Computed values

compound; space group; system; method; result; observed
spinel CdGa₂O₄; No. 227; Zn at the Ga position, substituted fraction x = 1/8; PBE; "computed largest energy gap near the Fermi level 1.147 eV; computed ε(lowest unoccupied) − ε(highest occupied) 0.000 eV"; undoped CdGa2O4 (Fd-3m): band gap 3.5 eV (powder, diffuse reflectance)
Ru2CoSn; Fm-3m; (110) surface, 8.8 Å film; PBE; net spin moment 0.8 μB per atom; -